PBEsol predicts that Ti₇NbN₈ (C2/m, #12) (uniaxial [100] strain of -1%) has a volume of 9.4 Å³ per atom. r2SCAN predicts that K₂SnBrClI₄ (I4mm, #107) has a calculated smallest direct gap of 0.796 eV. r2SCAN predicts that RbScPBr (R3m) has a formation energy of -1.49 eV per atom. r2SCAN gives Ge₄S₃Se₅ (C2, #5) a hole mass (harmonic mean over directions) of 1.665 m_e. r2SCAN predicts that Lu2Te3 (R-3c) has a density of 7.186 g/cm³, a mean distance to the nearest neighbour of 3.003 Å, a lattice constant a of 7.535 Å, a lattice constant c of 20.66 Å and a mean distance from the Te site to its 4 nearest neighbours of 3.026 Å. As measured, Lu2Te3 (Fddd) has a density of 7.8 g/cm³. PBEsol predicts that HfCoB (P6̄2m, #189) has a density of states within about 0.2 eV of the Fermi level of 0.354 states/eV per atom. AM05 predicts that PbGe₂C (P6̄m2, #187) has a density of states within about 0.2 eV of the Fermi level of 0.111 states/eV per atom. PBEsol predicts that ZrSiC₂ (P6₃mc, #186) ((101̄0)-plane biaxial strain: -3%, cell clamped out of plane) has an energy relative to the unstrained cell of 30.62 meV/atom and a mean in-plane stress, positive in tension of -12.99 GPa. r2SCAN predicts that a 2D form of MoTe₂ (uniaxial strain εyy = +1.6%, y in-plane and ⊥ shortest lattice vector) has an ionization energy of 5.10 eV. optB86b-vdW predicts that PtCuSn₂ (P3̄m1, #164) has a formation energy of -0.35 eV per atom. LDA gives GeGa2Te4 (R3m) a volume of 25.8 Å³ per atom. r2SCAN predicts that IrCoGeSi (P21) (-2% uniaxial strain along [001]) has a longest distance from Si to its first shell of neighbours of 3.027 Å and a mean transverse strain of 0.670 %. PBE gives TiSiO4 (R-3m) (at 4 GPa) a change in volume of -3.402 %. AM05 gives RuNiPd (Fmm2, #42) a density of states within about 0.2 eV of the Fermi level of 1.746 states/eV per atom, a mean Fermi velocity of 2.748 10⁵ m/s and a largest spin moment on one atom of 0.001 μB. PET-OMAD-S (machine-learned potential) predicts that CdHgS₂ (P3m1, #156) ((0001)-plane biaxial strain: +1.5%, cell clamped out of plane) (remark: without LO-TO splitting) has a highest zone-center phonon of 278 cm⁻¹. PBEsol gives MgZn₃S₃Te (P3m1, #156) (uniaxial [112̄0] strain of -1.5%) a mean transverse strain of 0.447 %. PBE gives hexagonal close-packed Ir a density of states within about 0.2 eV of the Fermi level of 1.229 states/eV per atom, a mean Fermi velocity of 5.266 10⁵ m/s, a shear modulus (Hill average) of 140.0 GPa, a Young's modulus (Hill average) of 369.8 GPa, an energy relative to the fcc structure of 73.79 meV/atom and a Poisson's ratio (Hill average) of 0.320. In the lab, Ir (A1 (fcc), Fm-3m) shows a shear modulus of 208.88 GPa. In the lab, Ir (Fm-3m) shows a Young's modulus of 527 GPa (dynamic) and a Poisson's ratio of 0.26. MACE-MPA-0 (machine-learned potential) gives NaSb₂ (C2/m, #12) a volume of 32.5 Å³ per atom. PBEsol gives TaTiN₂ (P4/mmm, #123) a density of states within about 0.2 eV of the Fermi level of 0.407 states/eV per atom and a mean Fermi velocity of 9.005 10⁵ m/s. PBE+U gives LiCuVF₆ (P321, #150) a lattice constant a of 8.731 Å and a lattice constant c of 4.580 Å. SevenNet-l3i5 (machine-learned potential) predicts that YSc₂N₃ (Immm, #71) (uniaxial [100] strain of +0.5%) has an energy relative to the unstrained cell of 0.299 meV/atom and a uniaxial stress, positive in tension of 1.503 GPa. vdW-DF gives CaCu5-type LaNi₅ (P = 4 GPa) (remark: doubtful: the smearing may have much effect on the result) a spin polarisation near the Fermi level of -17.42 % and a largest spin moment on one atom of 0.220 μB. PBE gives Ni3Cu3Sn2 (Pmm2) (remark: doubtful: it includes the strain energy of another functional's geometry) a formation energy of -0.01 eV per atom. PBE gives Sc2Co2Ni (Cmce) a formation energy of -0.32 eV per atom. WC gives Sc₅Al₂N₇ (C2/m, #12) a hole mass (harmonic mean over directions) of 0.400 m_e. B3LYP predicts that O3-type NaCrS₂ ((0001)-plane biaxial strain: -3%, cell clamped out of plane) has a calculated band gap of 2.64 eV. PBE gives A15 Nb₃Au (constrained to the Nb₃Rh lattice) a density of states within about 0.2 eV of the Fermi level of 1.384 states/eV per atom. HSE06@PBE gives SrPbO₃ (I4/mcm, #140) (constrained to the BaPbO₃ lattice) a calculated band gap of 0.38 eV. Experiment gives unstrained SrPbO3 (Pnma) a band gap of 1.76 eV (optical). PBEsol predicts that NaAgCl2 (P-3m1) has a hole mass (harmonic mean over directions) of 1.310 m_e and an energy relative to the P3m1 order of -2.385 meV/atom. LDA gives CsCl-type TiAu (remark: doubtful) a volume of 16.3 Å³ per atom. As measured, it has a volume of 17.23 Å³/atom (diffraction). PET-MAD-S 1.6 (machine-learned potential) gives SrCd₂As₂ (P3̄m1, #164) ((0001)-plane biaxial strain: +2.4%, cell clamped out of plane) an energy relative to the unstrained cell of 11.06 meV/atom and a mean in-plane stress, positive in tension of 2.708 GPa. revPBE+D3(BJ) gives In₂AlN₃ (P3̄m1, #164) a calculated band gap of 1.13 eV.